Calculated properties

[GGA-PBEsol] alpha-quartz SiO₂ (P3₁21, no. 152), +1.2% biaxial strain in the (0001) plane (remark: without LO-TO splitting): highest zone-center phonon frequency = 1144 cm⁻¹ [lab value: unstrained SiO2 (P3221): highest zone-centre phonon = 1157 cm⁻¹ (1.5 K, infrared reflectivity fit)]